{"formula": "BaSrAuSb", "sg": "F-43m", "xc": "DD-r2SCANH", "calculated minimum direct energy gap [eV]": 1.418}
{"formula": "ordered RbCuS0.5Se0.5", "sg": "Amm2", "case": "on the lattice of Cs2Cu2SSe", "xc": "HISS+SOC", "calculated minimum direct energy gap [eV]": 2.922}
{"formula": "ordered Ga0.5Al0.5P0.25As0.75", "sg": "Fmm2", "case": "+1.5% biaxial strain in the (001) plane, other dimensions held", "xc": "OFR2", "calculated minimum direct energy gap [eV]": 1.308}
{"formula": "ordered Cs0.2K0.8Cl", "sg": "Immm", "xc": "DD-RSH-CAM+SOC", "calculated minimum direct energy gap [eV]": 8.773}
{"formula": "ordered Mg0.5Cd0.5S", "sg": "R-3m", "xc": "GW (G₀W₀@r2SCAN)", "calculated minimum direct energy gap [eV]": 3.160}
{"formula": "ordered Ga0.75Al0.25P0.25As0.75", "sg": "Amm2", "case": "-0.75% biaxial strain in the (001) plane", "xc": "DD-PBE0", "calculated minimum direct energy gap [eV]": 1.508}
{"formula": "CaCsSCl", "sg": "R3m", "xc": "LDA (VWN)", "calculated minimum direct energy gap [eV]": 2.870}
{"formula": "Bi2O2Se", "sg": "I4/mmm", "case": "+3% biaxial strain in the (110) plane", "xc": "B1WC", "calculated minimum direct energy gap [eV]": 2.036, "strain energy [meV/atom]": 16.36, "avg. in-plane stress (+ = tension) [GPa]": 4.809}
{"formula": "CaPbTe2", "sg": "R-3m", "xc": "HSE", "calculated minimum direct energy gap [eV]": 2.043}
{"formula": "ordered NaAl0.5Ga0.5S2", "sg": "I-42m", "xc": "r2SCANh", "calculated minimum direct energy gap [eV]": 4.443}
{"formula": "In2BiSbS6", "sg": "Pmn21", "case": "+0.75% biaxial strain in the (100) plane", "xc": "RS-DDH", "calculated minimum direct energy gap [eV]": 2.533}
{"formula": "Sr2AlO3H", "sg": "I4mm", "case": "+3% biaxial strain in the (110) plane", "xc": "AM05", "calculated minimum direct energy gap [eV]": 4.143}
{"formula": "YSc5WO12", "sg": "P1", "xc": "GGA-PBEsol", "calculated minimum direct energy gap [eV]": 3.307}
{"formula": "Sn2PbSi5", "sg": "P-42m", "case": "-1.5% uniaxial strain along [001]", "xc": "HSE", "calculated minimum direct energy gap [eV]": 0.405, "strain energy [meV/atom]": 1.537, "uniaxial stress σ (positive in tension) [GPa]": -1.256}
{"formula": "B5N4As", "sg": "I-4m2", "xc": "GFN1-xTB (tight binding)", "calculated minimum direct energy gap [eV]": 3.460}
{"formula": "LiGeP", "sg": "P3m1", "xc": "QSGW", "calculated minimum direct energy gap [eV]": 2.577}
{"formula": "Sn2PbGeSe2Te2", "sg": "Pm", "case": "-1.6% biaxial strain in the (001) plane", "xc": "r2SCAN+rVV10", "remark": "doubtful: the gap is so narrow that the bands may be crossed or inverted", "calculated minimum direct energy gap [eV]": 0.478}
{"formula": "ordered Rb0.5K0.5HI2", "sg": "I222", "xc": "GGA-PBEsol", "calculated minimum direct energy gap [eV]": 3.777}
{"formula": "Ba2NH", "sg": "R3m", "xc": "HSE", "calculated minimum direct energy gap [eV]": 2.362}
{"formula": "TeO3", "sg": "Pnma", "xc": "HSE12s+SOC", "calculated minimum direct energy gap [eV]": 3.470}
{"formula": "BaCa2As2", "sg": "P-3m1", "xc": "WC", "calculated minimum direct energy gap [eV]": 1.447}
{"formula": "KHClI", "sg": "Pm", "case": "at 2 GPa", "xc": "DD-r2SCANH", "calculated minimum direct energy gap [eV]": 6.293}
{"formula": "ordered Sr0.5Ca0.5SnO3", "sg": "Imm2", "case": "on the lattice of SrPbSn2O6", "xc": "r²SCAN", "calculated minimum direct energy gap [eV]": 2.448}
{"formula": "ScB4N5", "sg": "I-4m2", "xc": "HSE", "calculated minimum direct energy gap [eV]": 2.044}
{"formula": "ordered In0.6Ga0.4P", "sg": "R3m", "xc": "HSE", "calculated minimum direct energy gap [eV]": 1.384, "harmonic average of the effective mass of holes over crystal directions [m0]": 0.209}
{"formula": "ordered MgS0.25Te0.75", "sg": "R3m", "xc": "HSEsol", "calculated minimum direct energy gap [eV]": 2.607, "harmonic average of the effective mass of holes over crystal directions [m0]": 0.478}
{"formula": "CsK2Cu3As2", "sg": "R-3m", "case": "at 4 GPa", "xc": "PBEsol+D3", "calculated minimum direct energy gap [eV]": 0.502}
{"formula": "CsBrF2", "sg": "Pnnm", "case": "at 4 GPa", "xc": "DD-r2SCANH", "calculated minimum direct energy gap [eV]": 7.316}
{"formula": "CsAlSe2", "sg": "Ama2", "xc": "HSE", "calculated minimum direct energy gap [eV]": 3.621}
{"formula": "YCuOSe", "sg": "P4/nmm", "case": "at 10 GPa", "experiment": "YCuOSe (tetragonal layered LaCuOS-type, P4/nmm) at ambient pressure: band gap 2.58 eV (powder, diffuse reflectance)", "xc": "HSE", "calculated minimum direct energy gap [eV]": 2.896}
{"formula": "ordered Sc0.5Al0.5N", "sg": "I41/amd", "xc": "HSE", "calculated minimum direct energy gap [eV]": 2.194}
{"formula": "Zn2Cd4SeTe5", "sg": "P3m1", "case": "-3% biaxial strain in the (0001) plane", "xc": "GGA-PBEsol", "calculated minimum direct energy gap [eV]": 0.376}